Simulation summary

Within r²SCAN+rVV10, CsCl-type InPd is found to have a K$_0$ of 142 GPa.

ordered Cd$_{0.5}$Zn$_{0.5}$Sb$_2$ in P4$_1$ (temperature: 600, bands: hse06, carriers: electrons, doping: 19) was studied in strained cells' levels (r²SCAN, without spin-orbit coupling), where its deformation potential Ξ of the conduction band equals 1.5 eV.

Within r²SCAN+rVV10, HgCd2PoTe2 in P3m1 is found to have a ΔH$_f$ of -0.32 eV/atom.

Within r²SCAN+rVV10, D024 Pd$_3$Zr in P6$_3$/mmc is found to have a V/N of 15.8 Å^3/atom. In the lab, it shows a volume of 15.74 Å³/atom (diffraction).

BaWO3F2 in P21 was studied in HSE06, where its static ε$_r$ equals 19.0.

Within r²SCAN+rVV10, a (201) slab of InSb$_3$Te$_6$ in P2$_1$/m (remark: may be polar) is found to have an E$_{surf}$ of 0.28 J m-2.

B6TeO12 in R-3 was studied in HSE06, where its ΔH$_f$ equals -2.08 eV/atom.

Within r²SCAN, from the optical spectrum, Be$_2$Au in Fd$\bar{3}$m (wavelength: 633, thickness: 10) is found to have a free-carrier plasma energy of 6.22 eV.

Within r2SCAN, Li$_4$ON$_2$ in P4/mmm is found to have a ρ$_{calc}$ of 1.80 g/cm³, a formation energy ΔE$_{cp}$ relative to the most competing phases of 101 meV per atom and a cohesive energy per atom of 3.65 eV/atom.

AlAgK$_2$As$_2$ in Ibam was studied in r²SCAN, harmonic, where its softest optical mode frequency at the Γ point (r2SCAN, negative for an unstable mode) equals 50 cm-1, its highest zone-centre mode frequency from r²SCAN, neglecting LO–TO splitting equals 344 cm-1, its lowest cell-doubling phonon frequency (r2SCAN, negative if imaginary) equals 25 cm-1, its largest imaginary phonon frequency (r2SCAN, given as negative, 0 if none) equals 0 cm-1, its phonon cutoff frequency from r2SCAN equals 350 cm-1 and its mode-averaged phonon frequency ω$_{avg}$ from the r2SCAN meta-GGA equals 141 cm-1.

Within r2SCAN, the (001) surface of NiF2 in Pbcn is found to have an E$_{surf}$ of 0.86 J m-2.

Within r²SCAN+rVV10, ordered ZnTe$_{0.5}$Se$_{0.5}$ in I$\bar{4}$2d (temperature: 300) is found to have a c-axis phonon thermal conductivity κ$_{ph}$ at T = 300 K (Boltzmann transport equation, r²SCAN meta-GGA) of 11.47 W/mK.